Computed values

Within DFT-r2SCAN, monoclinic AuAl (C2/m, monoclinic) is found to have a bulk modulus of 117 GPa.
zavaritskite (BiOF) (P4/nmm, tetragonal) was studied in DFT-r2SCAN, where its volume equals 15.2 Å³ per atom. Experimentally, BiOF (P4/nmm) has a volume of 14.66 Å³/atom (diffraction).
Within DFT-r2SCAN, triclinic YZnGaO4 (P1, triclinic) is found to have a volume of 12.3 Å³ per atom.
triclinic FeInIrS5 (P-1, triclinic) was studied in r2SCAN+rVV10, where its density equals 5.83 g/cm³, its energy above competing phases equals 78 meV/atom and its cohesive energy equals 4.36 eV/atom.
Nd2MgTiO6 (P21/c) was studied in DFT-HSE06 (remark: 4f levels left out), where its theoretical least direct gap equals 5.12 eV.
Within DFT-r2SCAN, CuIrO3 (P2/m) is found to have a net moment of 0.00 μB per atom.
Within DFT-r2SCAN, the (100) surface of AuZn (P213) is found to have a surface energy of 0.85 J/m².
monoclinic Zn3CoTaN4 (Pm, monoclinic) was studied in DFT-r2SCAN (remark: the magnetic order is undecided), where its largest atomic moment equals 1.85 μB, its magnetisation equals 0.20 T, its size of the spin polarisation at Fermi level equals 100 % and its lead of parallel spins over the best other order equals 0.0 meV per magnetic atom.
Within DFT-r2SCAN, a (0001)-oriented rhombohedral Hf3CN surface (R3m, rhombohedral) is found to have a surface energy of 2.26 J/m².
orthorhombic MnFeB2 (Pmn21, orthorhombic) was studied in DFT-PBEsol, where its bulk modulus equals 300 GPa.
triclinic Lu2B4O9 (P-1, triclinic) was studied in a learned potential, harmonic, on a structure that the potential relaxed and DFT didn't, where its lowest optical phonon at Γ (negative if imaginary) by a learned potential equals 95 cm⁻¹, its highest phonon at Γ without the LO shift by a learned potential equals 1406 cm⁻¹, its lowest phonon among the waves that double the cell (negative if imaginary) by a learned potential equals 67 cm⁻¹, its most imaginary phonon (negative, or 0 if there is none) by a learned potential equals 0 cm⁻¹, its top of the phonon spectrum by a learned potential equals 1448 cm⁻¹ and its mean phonon frequency by a learned potential equals 598 cm⁻¹.
ferroelectric Sn2P2S6 was studied in DFT-HSE06, where its theoretical band gap equals 2.82 eV.
Within DFT-r2SCAN, a (100)-oriented W5Si3-type Cr5Si3 surface is found to have a work function of 3.85 eV.
tetragonal BeP2 (I-42d, tetragonal) was studied in r2SCAN+rVV10, where its volume equals 17.2 Å³ per atom.
tetragonal LiAlGeSe4 (I-4, tetragonal) was studied in DD-r2SCANH with spin-orbit coupling, where its theoretical band gap equals 3.26 eV.
rhombohedral ordered Li3Se0.5S1.5 (R-3, rhombohedral) was studied in DFT-r2SCAN, where its volume equals 18.1 Å³ per atom.